Computed values

Compound  Symmetry  Functional  V/N [Å^3/atom]  experiment
defect chalcopyrite Ga₂CdTe₄  -  r2SCAN+rVV10  31.9  volume 31.32 Å³/atom (diffraction)
LuTlSe₂  R3̄m  r2SCAN+rVV10  27.6  -
BaHf2O5  I4/mcm  DFT (r2SCAN)  13.5  -
BeCoF5  P4/n  DFT (r2SCAN)  10.6  -
Na2Ni(SO4)F2  C2/m  DFT (r2SCAN)  12.4  -
ZnNa₂S₂  Ibam  HSEsol  20.6  -
ZrTi3Ni12  P-3m1  DFT (r2SCAN)  11.8  -
Cr₇In₂Fe₂S₁₆  Pm  DFT (r2SCAN)  19.2  -
CrMnGaC  P63mc  DFT (PBE)  11.2  -
Cu₇O₈  Cmmm  DFT (r2SCAN)  11.3  -
Tl3Cu3Ta2S8  C2  r2SCAN+rVV10  23.8  -
MoHgO₄  I4̄  DFT (r2SCAN)  19.1  MoHgO4 (C2/c): volume 13.58 Å³/atom (diffraction)
TaNbS  P4/nmm  r2SCAN+rVV10  17.0  -
SiB4O8  R3  DFT (r2SCAN)  20.9  -
V₂K₄O₇  P1̄  DFT (r2SCAN)  17.4  -
Ho3Os4Ge13  Pm-3n  DFT (r2SCAN)  18.3  -